First-principles data

| Crystal | Space group | System | experimental value | Functional | Remark | Result |
|---|---|---|---|---|---|---|
| Ga4NP2Sb | P-4m2 | - | - | LAK | doubtful: it includes the strain energy of another functional's geometry | energy of formation -0.25 eV/atom |
| HfN3Ta2 | P-3m1 | - | - | PET-MAD-S 1.6 (machine-learned potential) | - | energy of formation -1.31 eV/atom |
| BiS2Tl | R-3m | at a pressure of 2 GPa | BiS2Tl (R-3m) at ambient pressure: volume 26.59 Å³/atom (295 K, diffraction) | DFT-r2SCAN | - | volume 26.2 Å³/atom |
| GeO8SiZr2 | I-4 | - | - | DFT-PBE | - | volume 10.4 Å³/atom |
| AlCu2Ni2 | I4/mmm | - | - | DFT-PBE | - | density 7.654 g/cm³; mean distance to the nearest neighbour 2.468 Å; lattice constant a 2.841 Å; lattice constant c 14.60 Å; mean distance from the Ni site to its 8 nearest neighbours 2.484 Å |
| AlBiO6Sc2 | R3 | - | - | SevenNet-0 (machine-learned potential) | without LO-TO splitting | top optical phonon 625 cm-1 |
| FH6NaO6Te | R3 | - | - | DFT-PBE | - | lattice constant a 6.125 Å; lattice constant c 13.50 Å; density 3.084 g/cm³; mean distance to the nearest neighbour 1.202 Å; shortest distance from F to its first shell of neighbours 1.504 Å; longest distance from F to its first shell of neighbours 1.504 Å |
| Hf2NbO8Zr | P-4m2 | - | - | DFT-PBE | - | energy of formation -3.19 eV/atom |
| Ge4Si2Ta3 | C222 | +1% uniaxial strain parallel to [001] | - | DFT-r2SCAN | - | lattice constant a 4.902 Å; lattice constant b 8.488 Å; lattice constant c 6.747 Å; density 10.52 g/cm³; mean distance to the nearest neighbour 2.619 Å; shortest distance from Ta to its first shell of neighbours 2.634 Å |
| MoS4Zr | Cmmm | - | - | GFN1-xTB (tight binding) | doubtful: it relaxed to a cell whose proportions differ from the given one's by over 8% | density of states within about 0.2 eV of the Fermi level 1.356 states/eV per atom |
| HfO6Sr2Zr | P4mm | - | - | SevenNet-l3i5 (machine-learned potential) | - | lowest optical phonon at the zone centre (negative if imaginary) 43.71 cm⁻¹ |
| BInP2 | R3m | - | - | PBEsol+D3(BJ) | - | volume 17.3 Å³/atom |
| β-O2Sb | - | -3% uniaxial strain parallel to [100] | unstrained O2Sb (C2/c): volume 12.66 Å³/atom (diffraction) | PET-OMAD-S+D3(BJ) (machine-learned potential) | - | volume 12.2 Å³/atom |
| Cl2H4NiO2 | C2/m | - | - | DFT-PBE | - | largest spin moment on one atom 1.547 μB |
| Cd2MnSeTe2 | Imm2 | -3% biaxial strain in the (001) plane | - | DFT-PBEsol | doubtful: the gap is so narrow that the bands may be inverted | mean electron mass 0.06 m_e |
| SSe3W2 | P3m1 | - | - | PBE+D3(BJ) | - | density 9.171 g/cm³; mean distance to the nearest neighbour 2.494 Å; lattice constant a 3.247 Å; lattice constant c 12.62 Å; mean distance from the W site to its 6 nearest neighbours 2.504 Å |